According to SCAN, GaIn in No. 123 (remark: doubtful) has a mean Fermi velocity ⟨vF⟩ of 15.46 10⁵ m/s.

At the GGA-PBEsol level, YAgCuIn in F-43m shows an elastic stiffness coefficient c44 of 43.27 GPa, a direction-averaged Drude plasma frequency of 4.926 eV, an orientation-averaged ρλ product of 14.70 10⁻¹⁶ Ω m², a Hill-averaged Poisson ratio of 0.345, a longitudinal wave velocity of the polycrystalline aggregate of 4.082 km s⁻¹ and a polycrystalline shear wave velocity of 1.983 km s⁻¹.

According to r²SCAN+rVV10, InNiF6 in R-3 has a total magnetic moment per atom of 0.38 μB/atom.

According to PET-MAD-S 1.6 (machine-learned potential), Ag2ZnSiSe2S2 in C2 has a V/N of 22.4 Å³ per atom.

At the DD-RSH-CAM level, HgK2P2Rb2 in No. 166 shows a computed VBM–CBM gap of 1.94 eV.

At the r²SCAN level, FeAlGe in P4/nmm shows a minimum optical phonon frequency ω_min at the Γ point (imaginary modes negative) of 154.8 cm-1.

According to r²SCAN+D3(BJ), Ca2VO3 in Immm (+1.6% uniaxial strain along [010], other dimensions held) has a maximum site-projected spin moment of 2.329 μB, a ΔE vs. the undeformed cell of 2.752 meV/atom and an applied uniaxial stress (σ > 0 for tension) of 4.411 GPa.

At the GGA-PBEsol level, CrFe6Mo2Si3 in No. 71 shows an E_form of -0.27 eV atom⁻¹.

At the GGA-PBEsol level, Fe2Ir3RhTa2 in No. 69 shows a density of states N(E) averaged over approximately EF ± 0.2 eV of 0.750 states/eV per atom, a spin polarisation in the vicinity of the Fermi level of -30.59 %, a Voigt–Reuss–Hill shear modulus of 169.5 GPa, a Young's modulus (Voigt–Reuss–Hill average) of 424.6 GPa, a maximum site-projected spin moment of 1.354 μB and a Hill-averaged Poisson ratio of 0.253.

At the PBEsol+DMFT level, V2Tl in I4/mmm shows a computed VBM–CBM gap of 0.00 eV.

At the GGA-PBEsol level, Au2MgS4Si in No. 31 shows an incompressibility of 39 GPa.

Experimentally, unstrained Pt3In (Pm-3m) has a volume of 15.86 Å³/atom (diffraction). According to vdW-DF3-opt1, L12 Pt3In in Pm-3m (+3.6% uniaxial strain along [001]) has a V/N of 16.2 Å³ per atom.

At the PET-OMAD-S+D3(BJ) (machine-learned potential) level, Cd2HgSe5Zn2 in No. 160 shows an elastic stiffness coefficient c44 of 15.22 GPa, a Hill-averaged Poisson ratio of 0.364, a longitudinal wave velocity of the polycrystalline aggregate of 3.622 km s⁻¹, a polycrystalline shear wave velocity of 1.674 km s⁻¹ and an elastic-constant Debye temperature TD of 191.9 K.

According to GW (G0W0 from PBE), GeS2 (germanium(IV) sulfide) in No. 122 (external pressure of 6 GPa) has a computed smallest valence-to-conduction band gap at the same k-point of 3.186 eV.

At the r²SCAN level, HfZrVN3 in P-6m2 shows a computed VBM–CBM gap of 0.00 eV.

At the GGA-PBEsol level, InS2Sc in No. 160 shows a lattice parameter a of 3.666 Å, a lattice parameter c of 22.23 Å, a density of 4.311 g/cm³ and a mean nearest-neighbour (NN) spacing of 2.692 Å.

At the PET-MAD-S 1.6+D3(BJ) (machine-learned potential) level, BaGeSr in No. 216 shows an incompressibility of 29 GPa.

At the GGA-PBEsol level, Ge2N8SiSn3 in No. 160 (external pressure of 1.5 GPa) shows a computed smallest valence-to-conduction band gap at the same k-point of 0.727 eV.

According to PET-OMAD-S (machine-learned potential), BeMg3O4 in No. 186 has a V/N of 10.5 Å³ per atom.

At the r²SCAN level, AlCo4GaSn2 in No. 47 (remark: doubtful: two programs disagree under PBEsol) shows an energy of mixing ΔE_mix (reference states: Co4GaAl3 and Co4GaSn3, both in space group Pmmm) of 12.11 meV/atom.

According to GGA-PBEsol, BeCd2Hg2S5 in No. 44 has a me* of 0.09 m₀.

At the GGA-PBEsol level, Bi2MgO6Zr in No. 148 (remark: without LO-TO splitting) shows a maximum zone-center phonon frequency (no LO-TO splitting) of 670 cm-1.

At the HSE level, AlB3Ga3N7 in No. 160 shows a computed smallest valence-to-conduction band gap at the same k-point of 4.663 eV.

At the MACE-MPA-0 (machine-learned potential) level, Ir2MgSn2 in No. 164 shows a V/N of 19.1 Å³ per atom.